Within HSE06, NaAu3ZrTe4 (P-42m) ((100) plane strained biaxially by -3.6%) is found to have a calculated minimum direct energy gap of 1.527 eV, a direction-averaged hole mass mh (harmonic mean) of 0.548 m_e, an E_strain of 16.39 meV atom⁻¹ and an average in-plane normal stress (+ tensile, − compressive) of -2.429 GPa.
magnesium tantalate (C2/m) was studied in GGA-PBEsol, where its calculated minimum direct energy gap equals 4.396 eV. Measurements on MgTa2O6 (P42/mnm) find a band gap of 4.28 eV (absorption edge in optical transmission).
Within LDA (VWN), wurtzite ZnO (P63mc) (+2.4% biaxial strain in the (10-10) plane) is found to have a calculated minimum direct energy gap of 0.598 eV. As measured, unstrained ZnO (wurtzite, P63mc) has a band gap of 3.2 eV.
ordered Hf0.75Ti0.25O2 (Pm-3m) was studied in HSE06+D3(BJ), where its calculated minimum direct energy gap equals 3.106 eV.
Within TASK, InGa3PSb3 (Amm2) ((100) plane strained biaxially by +1.5%) is found to have a calculated minimum direct energy gap of 0.451 eV.
Within HSE06+D3(BJ), C12H14N4O6Zn (P-1) (under 2 GPa pressure) is found to have a calculated minimum direct energy gap of 4.062 eV.
CuAg3Hg2Si2S8 (P1) (at 1 GPa) was studied in HSE06, where its calculated minimum direct energy gap equals 1.726 eV.
Ca6W2N6O (R-3) was studied in mTASK, where its calculated minimum direct energy gap equals 2.859 eV.
Within AM05, Na5H4F (R-3m) (+1% biaxial strain in the (0001) plane) is found to have a calculated minimum direct energy gap of 4.142 eV.
SbO2IF8 (P21/c) (under 2 GPa pressure) was studied in rVV10, where its calculated minimum direct energy gap equals 1.935 eV.
La3NbO7 (Pnma) was studied in vdW-DF, where its calculated minimum direct energy gap equals 3.059 eV.
AsFCl2 (Cm) was studied in DD-RSH-CAM, where its calculated minimum direct energy gap equals 6.420 eV.